Computed values

- In2GaAlN4 (I-4), neutral Ga interstitial, 32-atom cell: DFT-PBE calculated maximum gap around the Fermi energy 0.611 eV, calculated electronic gap between occupied and empty levels 0.000 eV
- Al2PAs (R3m), (11-20) surface, 9.9 Å film: DFT (LDA) (remark: doubtful: it includes the strain energy of another functional's geometry) surface energy γ 1.02 J m-2
- Mo2GeSi3 (Amm2): DFT (LDA) (remark: doubtful: it includes the strain energy of another functional's geometry) heat of formation -0.48 eV/atom
- ScAlN2, (110)-oriented film, approx. thickness: 8 Å, orientation: {100} (parent cubic basis), substitution: Lu for outermost Sc: RPBE electron affinity χ 1.68 eV
- TiHfCN (11-20) surface (R3m), 4.7 Å thick film: DFT-PBEsol average distance from each atom to its closest neighbor 2.098 Å, film thickness t from the outermost nuclear positions 3.220 Å, minimum nearest-neighbour distance 2.072 Å
- LuNbO4 (P21), (001) surface, 5.3 Å film: DFT-PBE calculated electronic band gap 2.36 eV
- RuIr (P4/mmm): DFT-PBEsol density of states N(E) averaged over approximately EF ± 0.2 eV 0.882 states/eV per atom, mean magnitude of the group velocity on the Fermi surface 6.972 10⁵ m/s
- NiIn2 (I4/mcm): PET-OMat-S (machine-learned potential) B0 57 GPa
- L12 MnPt3 (111) surface (Pm-3m), 8.9 Å thick film: PW91 workfunction 5.21 eV
- Zn2SO (P3m1): DFT-PBEsol (remark: doubtful: the cell and its end members may not have kept one structure) enthalpy of mixing ΔH_mix from the P63mc end members ZnO and ZnS 134.8 meV atom⁻¹
- BiSbTe3 (P21/m), ultrathin sheet, 2-layer: PBEsol+D3 electron effective mass 0.08 m₀
- 1T-PtSe2 (P-3m1), sheet, 2 layers: MS2 electron affinity χ 4.61 eV
- fcc Pd (111) surface, 4.5 Å thick film: revPBE workfunction 4.96 eV; vs observed: work function 5.55 eV ((111) face)
- YGaN2 (P-4m2): DFT-PBEsol unit cell dimension a 3.457 Å, lattice parameter c 4.833 Å
- WMo2 (Fmmm), (001) surface, 6.6 Å film: DFT (r2SCAN) workfunction 4.69 eV
- TaN (10-10) surface (P63/mmc), 7.5 Å thick film: DFT-PBEsol workfunction 4.42 eV; vs observed: TaN (phase not stated): work function 4.3 eV (film, approximate, gate metal)
- BiSbSe3 (R3m): DFT (r2SCAN) (remark: doubtful: it includes the strain energy of another functional's geometry) heat of formation -0.33 eV/atom
- TiVMnCo (P4mm): DFT-PBEsol V/N 12.0 Å³/atom
- NiPd (11-20) surface (R-3m), 5.4 Å thick film: DFT-PBE density of states N(E) averaged over approximately EF ± 0.2 eV 1.746 states/eV per atom, DOS spin polarization near EF -83.87 %, maximum local spin moment 0.937 Bohr magnetons
- BaCuF4 (Cmc21): DFT (r2SCAN) maximum local spin moment 0.782 Bohr magnetons
- TaWMo2 (Fm-3m): PW91 calculated electronic band gap 0.00 eV
- alpha-quartz SiO2 (0001) surface, 10.9 Å thick film: DFT-PBEsol average distance from each atom to its closest neighbor 1.599 Å, film thickness t from the outermost nuclear positions 10.01 Å, minimum nearest-neighbour distance 1.524 Å
- Ge2TiSiN4O2 (P1): DFT-PBEsol B0 90 GPa
- GaS (R-3m): PBE0@PBE calculated electronic band gap 2.91 eV; vs observed: GaS (3-layer polytype, R-3m): band gap 2.55 eV (film, room-temperature photoluminescence)